Task: estimate the r²SCAN+rVV10 result for LiLu2Ru [Fm-3m].
Answer: total magnetic moment per atom 0.00 μ_B/atom

Task: estimate the PET-MAD (on structures that it relaxed, not DFT) result for the (0001) surface of Ti4Sn3C2 [P-6m2].
Answer: dissociative adsorption barrier of gas-phase H2 (MLIP, on MLIP-relaxed structures) 1.00 eV and H2 dissociation barrier from the adsorbed state, with energies and relaxed structures from a machine-learned interatomic potential 1.14 eV

Task: estimate the DFT-r2SCAN result for RbYS2 [R-3m].
Answer: total magnetic moment per atom 0.00 μ_B/atom

Task: estimate the r²SCAN+rVV10 result for Nb2O3Br4 [C2].
Answer: formation energy per atom -1.91 eV/atom

Q: What does DFT-r2SCAN give for La2CoCuGa6 [P4mm]?
A: The total magnetic moment per atom is 0.00 μ_B/atom.

Q: What does r²SCAN+rVV10 give for PbSi2O6 [C2/c]?
A: The volume is 12.6 Å³ per atom.

Q: What does DFT-r2SCAN give for LuSnSbO6 [P312]?
A: The volume is 12.7 Å³ per atom.

Q: What does DFT-HSE06 give for Ge3SiO8 [P2_1/c]?
A: The calculated E_gap is 4.44 eV.

Q: What does DFT-PBE give for antiperovskite Ba3SnO [Pm-3m]?
A: The volume is 33.1 Å³ per atom.
In experiments on Ba3SnO (Pm-3m), the volume is 32.34 Å³/atom (diffraction).

Q: What does our DFT code (r²SCAN) give for 10^17.5 cm⁻³ Mg-doped InSe from growth at 600 °C and anion share 1?
A: The log10 of the p-type carrier density in 1/cm³ is 17.34, the acceptor energy level is 0.0612 eV and the chemical potential excess over saturation is 0.472 eV.

Task: estimate the r²SCAN+rVV10 result for ThSnS4 [I4_1/a].
Answer: total magnetic moment per atom 0.00 μ_B/atom

Q: What does r²SCAN+rVV10 give for LiPbCl3 [R3c]?
A: The volume is 23.7 Å³ per atom.

Task: estimate the DFT code (PBEsol) result for Si: silicon with 1 As added and 3 Si removed, in charge state −1, structure d32fdf.
Answer: ΔE vs. initial structure 0.05 eV

Q: What does our DFT code (r²SCAN) give for 10^18.35 cm⁻³ Na-doped SnSe from growth at 330 °C and anion share 1 (remark: an upper limit)?
A: The log10 of the number of compensating elementary charges per cm³ is 12.

Q: What does DFT-r2SCAN give for LiMgH3 [R3c]?
A: The volume is 9.4 Å³ per atom.

Q: What does r²SCAN+rVV10 give for KScAsF [P4/mmm]?
A: The calculated E_gap is 0.00 eV.

Q: What does r²SCAN+rVV10 give for Yb4AuGa3 [Im-3m]?
A: The total magnetic moment per atom is 0.00 μ_B/atom.

Task: estimate the DFT-r2SCAN result for BaPd [Pm-3m].
Answer: total magnetic moment per atom 0.00 μ_B/atom

Q: What does DFT-r2SCAN give for Ba2PdAu [Fm-3m]?
A: The total magnetic moment per atom is 0.00 μ_B/atom.

Task: estimate the r²SCAN+rVV10 result for Rh4Hg2B3 [Pmm2].
Answer: formation energy per atom -0.25 eV/atom

Task: estimate the r²SCAN+rVV10 result for BaCu2S2 [Pnma].
Answer: density ρ 5.76 g/cm^3, E_compound − E_competing phases -9 meV/atom and crystal binding energy relative to isolated atoms 4.47 eV/atom

Q: What does VASP (PBE, initial state) give for the HCC–Si(NH)–Si–OCH3 surface dimer under −1% strain?
A: The O 1s XPS peak shift is -0.02 eV and the Si 2p XPS shift of the left-hand atom is 0.40 eV.

Q: What does DFT-r2SCAN give for MoNi6Si [Cmmm]?
A: The density ρ is 8.98 g/cm^3, the E_compound − E_competing phases is 58 meV/atom, the crystal binding energy relative to isolated atoms is 4.96 eV/atom and the density of states at the Fermi level is 0.58 per eV per atom.

Task: estimate the DFT-r2SCAN result for the (110) surface of Ir2ZnAl [Fm-3m].
Answer: E_surf 2.32 J m-2